Computed values

At the GGA-PBEsol level, ordered SnZnSe₀.₅Te₁.₅ (Cm) shows a theoretical electronic band gap of 0.00 eV.

At the GGA-PBEsol level, ScCoBC (Pm) (33% unlike-species pairs, Pm ordering) shows a theoretical electronic band gap of 0.00 eV.

At the r2SCAN+D3(BJ) level, Ga₃Al₅N₇P (P3m1) shows a theoretical electronic band gap of 0.00 eV.

According to HSE, NpH₃ (P-3m1) ((0001) in-plane biaxial strain of +2.4%) has a theoretical electronic band gap of 0.00 eV.

According to SCAN0, Mg₂AgAlS₄ (I-4) has a theoretical electronic band gap of 4.47 eV.

At the HSE12 level, La₂TiN₂Se₂ (I4/mmm) (keeping the La₂ZrN₂Se₂ lattice) shows a theoretical electronic band gap of 1.21 eV.

According to HISS, Ba2Ag4InSi3 (P-4m2) has a theoretical electronic band gap of 0.00 eV.

At the GW (G0W0@r2SCAN) level, ScNbO4 (Cmmm) (+1.6% uniaxial strain along [100]) shows a theoretical electronic band gap of 3.56 eV. When unstrained ScNbO4 (monoclinic wolframite-type, P2/c) is measured, the band gap is 4.8 eV (powder, UV-vis diffuse reflectance).

According to HSE, Cs₂SiS₃ (C2/m) (uniaxially strained by +1% along [100]) has a theoretical electronic band gap of 4.06 eV.

According to r²SCAN, Ru₂Ni₃Al₃Si₂ (Amm2) has a theoretical electronic band gap of 0.00 eV.

According to TASK, Mn₂IrCo₂PdGa₂ (P-4m2) (pressurized to 4 GPa) has a theoretical electronic band gap of 0.00 eV.

According to GGA-PBEsol, NiFe3O6 (Cmmm) (-4.5% uniaxial strain along [001], other dimensions held) has a theoretical electronic band gap of 0.00 eV.